RbCs4AuP2 (space group R-3m) by MS2 -> calculated band-gap energy 1.13 eV
CrAs<sub>2</sub> (space group P-6m2, no. 187) by PBEsol -> Voigt–Reuss–Hill shear modulus 53.47 GPa, VRH-averaged elastic modulus E 138.2 GPa, C11 145.4 GPa, C12 77.87 GPa, C13 67.15 GPa, C33 333.1 GPa
ScWN<sub>3</sub> (space group Pmc2<sub>1</sub>, no. 26) by PET-MAD-S 1.6 (machine-learned potential) -> Voigt–Reuss–Hill shear modulus 66.44 GPa, VRH-averaged elastic modulus E 176.3 GPa, isotropic Poisson ratio (VRH) 0.327, longitudinal sound velocity v<sub>l</sub> (polycrystalline) 5.826 km/s, polycrystalline transverse sound velocity 2.956 km/s, Θ<sub>D</sub> (elastic) 432.9 K
HfZr<sub>3</sub>C (space group Pm-3m, no. 221), on the lattice of HfZr3O by r2SCAN -> mean nearest-neighbour distance 2.455 Å, mean distance between the carbon site and the 6 closest atoms 2.267 Å
La<sub>2</sub>PtSe (space group R-3m, no. 166) by HSE06 -> Θ<sub>D</sub> (elastic) 178.6 K
CuAlSe<sub>2</sub> (space group P4<sub>2</sub>/m, no. 84), +2.25% biaxial strain in the (001) plane by HSE06 -> calculated band-gap energy 3.82 eV; vs measured: unstrained CuAlSe2 (I-42d): band gap 2.67 eV (direct)
BaAgN<sub>2</sub> (space group P4/mmm, no. 123), on the lattice of BaAgO2 by HSE12s+SOC -> calculated band-gap energy 0.00 eV
Ir<sub>2</sub>RhZn (space group Pmm2, no. 25) by PBEsol -> bulk elastic modulus 278 GPa
ScSbSe<sub>3</sub> (space group P2<sub>1</sub>/m, no. 11), -2% uniaxial strain along [100] by rVV10 -> lowest zone-center optical phonon frequency (negative if imaginary) 48.55 cm⁻¹
Ga<sub>5</sub>AlP<sub>5</sub>As (space group P3m1, no. 156) by HSE06 -> calculated direct gap E<sub>g</sub>,dir 2.046 eV
CaHfN<sub>2</sub> (space group R-3m, no. 166) by PET-OMAD-S (machine-learned potential) -> Voigt–Reuss–Hill shear modulus 137.7 GPa, VRH-averaged elastic modulus E 325.1 GPa, C11 376.5 GPa, C12 81.97 GPa, C13 63.25 GPa, C33 355.5 GPa
Mg<sub>2</sub>TeS (space group Cm, no. 8) by r2SCAN+D4 -> average high-frequency dielectric constant 4.517, directionally averaged long-wavelength refractive index 2.125
InAlO<sub>3</sub> (space group R3m, no. 160) by PBEsol -> Voigt–Reuss–Hill shear modulus 88.55 GPa, VRH-averaged elastic modulus E 231.1 GPa, C11 304.8 GPa, C12 158.6 GPa, C13 131.7 GPa
NaCaLaF<sub>6</sub> (space group P3, no. 143), -3% biaxial strain in the (0001) plane, other dimensions held by LDA -> calculated band-gap energy 7.05 eV
KCl by PBEsol -> hole eff. mass (directional harmonic avg.) 1.575 m_e, Voigt–Reuss–Hill shear modulus 10.03 GPa, VRH-averaged elastic modulus E 25.50 GPa, C11 43.39 GPa, C12 6.13 GPa; vs measured: shear modulus 9.47 GPa (300 K), Young's modulus 24.1 GPa, C11 40.95 GPa (adiabatic), C12 6.6 GPa (single crystal, 300 K)
Sr2Ru4Si3Ge (space group Amm2), at 5 GPa by PBEsol -> calculated band-gap energy 0.00 eV